DFT results

DFT (PBE) gives GeBiGaSe₄ [#119] a volume of 25 Å³ per atom.
DFT-LDA predicts that Mg2AsCl [R3m] (+3% biaxial strain in the (0001) plane) has a volume of 25 Å³ per atom.
DFT (PBEsol) predicts that LaLuO₃ [#156] (+1.5% isotropic strain within the (0001) plane) has a volume of 14 Å³ per atom.
RPBE predicts that KGaSe₂ [#122] (+1.6% isotropic strain within the (001) plane) has a volume of 33 Å³ per atom.
SevenNet-l3i5 (machine-learned potential) predicts that BiRuO₃ [#161] (ε_[0001] = +1.5%, uniaxial) has a volume of 13 Å³ per atom.
DFT-LDA gives Al7CCl12 [R-3] (at 8 GPa) a volume of 17 Å³ per atom.
SevenNet-l3i5 (machine-learned potential) predicts that C54 TiSi₂ (at 1.5 GPa) has a volume of 14 Å³ per atom. In experiments on TiSi2 (Fddd) at ambient pressure, the volume is 14.14 Å³/atom (diffraction).
PET-MAD-S 1.6 (machine-learned potential) gives SnAl₂ [#164] a volume of 20 Å³ per atom.
DFT (PBEsol) gives Ca5OS4 [I4/mmm] a volume of 21 Å³ per atom.
r2SCAN meta-GGA predicts that Nb₃TaSi₈ [#21] has a volume of 15 Å³ per atom.
PBE+U predicts that Cd₂VPO₇ [#4] has a volume of 14 Å³ per atom.
PET-OMat-S (machine-learned potential) gives Ti4Nb4C5 [Cm] (+3.6% biaxial strain in the (001) plane) a volume of 14 Å³ per atom.
rev-vdW-DF2 predicts that NbSbI [#187] has a volume of 25 Å³ per atom.
PET-MAD-S 1.6 (machine-learned potential) gives wurtzite AlAs (ε_[112̄0] = -1.2%, uniaxial) a volume of 23 Å³ per atom. In the lab, unstrained AlAs (F-43m) shows a volume of 22.67 Å³/atom (diffraction).
DFT (PBE) gives NbSiC₂ [#186] (ε_[112̄0] = -0.8%, uniaxial) a volume of 12 Å³ per atom.
SevenNet-0 (machine-learned potential) predicts that V₂CrFe [#123] has a volume of 12 Å³ per atom.
MACE-MPA-0 (machine-learned potential) predicts that GaAlP₂ [#160] (+1% isotropic strain within the (112̄0) plane) has a volume of 21 Å³ per atom.
MACE-MPA-0 (machine-learned potential) predicts that LaVGe₃ [#194] has a volume of 19 Å³ per atom.
DFT (PBEsol) gives YAgGe [#189] (ε_[112̄0] = -2%, uniaxial) a volume of 20 Å³ per atom.
PET-OMAD-S (machine-learned potential) gives PdAu3Sn [P3m1] (-0.75% biaxial strain in the (0001) plane) a volume of 19 Å³ per atom.
optB88-vdW gives Sc3V3Bi2 [Amm2] (at 1 GPa) (remark: doubtful) a volume of 20 Å³ per atom.
DFT (PBEsol) gives MoB₄ [#71] a volume of 8 Å³ per atom.
r2SCAN meta-GGA gives Ag₂TlSe₂ [#139] a volume of 25 Å³ per atom.
PW91 predicts that SnO₂ [#152] (at 5 GPa) has a volume of 14 Å³ per atom. Measurements on SnO2 (P42/mnm) at ambient pressure find a volume of 11.92 Å³/atom (diffraction).
DFT (PBEsol) gives InAlN₂ [#115] a volume of 13 Å³ per atom.
DFT (PBE) gives ZnHgTe₂ [#160] a volume of 33 Å³ per atom.
PET-MAD-S 1.6 (machine-learned potential) gives MgZnGeSb₂ [#187] a volume of 26 Å³ per atom.
DFT (PBEsol) predicts that Ta₃TiSi₈ [#21] (ε_[010] = +1.2%, uniaxial) has a volume of 14 Å³ per atom.
GFN1-xTB (tight binding) predicts that WSSe [#187] (-1% isotropic strain within the (0001) plane) has a volume of 18 Å³ per atom.
DFT (PBE) predicts that Mo₂CoNiSi₈ [#10] has a volume of 14 Å³ per atom.
SevenNet-l3i5 (machine-learned potential) gives MgZn₃Cd₂O₆ [#8] (+2% isotropic strain within the (100) plane) a volume of 14 Å³ per atom.
DFT (PBE) predicts that Hf3N2 [R3m] (+1.6% biaxial strain in the (10-10) plane) has a volume of 14 Å³ per atom.